Simulation summary

formula  space group  functional  remark  result  experimental value
kieserite-type NiSeO₄·H₂O  -  r2SCAN+U and HSE06  -  ion-clamped dielectric constant 2.96; lattice contribution to the static dielectric constant 2.95; optical refractive index 1.72; birefringence 0.102; electronic zero-frequency reflectivity R(0) 0.070; electronic part of the polarisability (αel) 8.79 Å³ per formula unit  -
FeK₂P₂S₆  #14  HSE  -  ion-clamped dielectric constant 4.00; optical refractive index 2.00; birefringence 0.333; electronic zero-frequency reflectivity R(0) 0.111; electronic part of the polarisability (αel) 32.3 Å³ per formula unit  -
Na2CoCl4  Pnma  HSE  -  ion-clamped dielectric constant 2.47; optical refractive index 1.57; birefringence 0.034; electronic zero-frequency reflectivity R(0) 0.050; electronic part of the polarisability (αel) 13.8 Å³ per formula unit  refractive index 1.58 (at 589 nm, greatest principal value)
GaSiSe3  P-31m  r2SCAN and r2SCAN+rVV10  -  ion-clamped dielectric constant 8.58; lattice contribution to the static dielectric constant 7.85; optical refractive index 2.93; birefringence 0.777; electronic zero-frequency reflectivity R(0) 0.241; electronic part of the polarisability (αel) 19.7 Å³ per formula unit  -
Bi₂YO₄Cl  #123  HSE  -  ion-clamped dielectric constant 4.84; optical refractive index 2.20; birefringence 0.147; electronic zero-frequency reflectivity R(0) 0.141; electronic part of the polarisability (αel) 17.9 Å³ per formula unit  -
Mg₄As₂O  #139  r²SCAN  -  ion-clamped dielectric constant 7.84; lattice contribution to the static dielectric constant 19.7; optical refractive index 2.80; birefringence 0.011; electronic zero-frequency reflectivity R(0) 0.224; electronic part of the polarisability (αel) 19.1 Å³ per formula unit  -
HfLa₂CaO₆  #14  HSE  -  ion-clamped dielectric constant 3.99; optical refractive index 2.00; birefringence 0.053; electronic zero-frequency reflectivity R(0) 0.111; electronic part of the polarisability (αel) 17.3 Å³ per formula unit  -
PbNi₃P₄O₁₄  #14  HSE  -  ion-clamped dielectric constant 3.19; optical refractive index 1.79; birefringence 0.030; electronic zero-frequency reflectivity R(0) 0.080; electronic part of the polarisability (αel) 25.3 Å³ per formula unit  -
IO2  P21/c  HSE  -  ion-clamped dielectric constant 4.78; optical refractive index 2.19; birefringence 0.368; electronic zero-frequency reflectivity R(0) 0.139; electronic part of the polarisability (αel) 6.32 Å³ per formula unit  -
ScAuTe₂  #113  r2SCAN and r2SCAN+rVV10  -  ion-clamped dielectric constant 16.4; lattice contribution to the static dielectric constant 7.98; optical refractive index 4.05; birefringence 0.459; electronic zero-frequency reflectivity R(0) 0.365; electronic part of the polarisability (αel) 20.5 Å³ per formula unit  -
Ga₄SbAs₃  #215  HSE  -  ion-clamped dielectric constant 11.8; optical refractive index 3.43; birefringence 0.000; electronic zero-frequency reflectivity R(0) 0.301; electronic part of the polarisability (αel) 35.8 Å³ per formula unit  -
GaBaF₅  #19  r²SCAN  -  ion-clamped dielectric constant 2.33; lattice contribution to the static dielectric constant 6.68; optical refractive index 1.53; birefringence 0.019; electronic zero-frequency reflectivity R(0) 0.044; electronic part of the polarisability (αel) 7.16 Å³ per formula unit  -
orthorhombic silver tantalate  #63  HSE  -  ion-clamped dielectric constant 5.33; optical refractive index 2.31; birefringence 0.010; electronic zero-frequency reflectivity R(0) 0.156; electronic part of the polarisability (αel) 8.54 Å³ per formula unit  -
Gd₃ONSe₂  #12  r2SCAN and HSE06  -  ion-clamped dielectric constant 5.92; lattice contribution to the static dielectric constant 9.95; optical refractive index 2.43; birefringence 0.081; electronic zero-frequency reflectivity R(0) 0.174; electronic part of the polarisability (αel) 22.2 Å³ per formula unit  -
Y₂Ti₂O₇ (yttrium dititanate)  #36  r²SCAN  -  ion-clamped dielectric constant 4.81; lattice contribution to the static dielectric constant 30.3; optical refractive index 2.19; birefringence 0.040; electronic zero-frequency reflectivity R(0) 0.140; electronic part of the polarisability (αel) 17.3 Å³ per formula unit  Y2Ti2O7 (Fd-3m): refractive index 2.34 (quoted bulk value)
AgVO₅As  #15  r2SCAN+U and HSE06  has imaginary modes  ion-clamped dielectric constant 4.97; optical refractive index 2.23; birefringence 0.476; electronic zero-frequency reflectivity R(0) 0.145; electronic part of the polarisability (αel) 13.0 Å³ per formula unit; highest infrared-active longitudinal optical mode frequency 916 cm^-1  -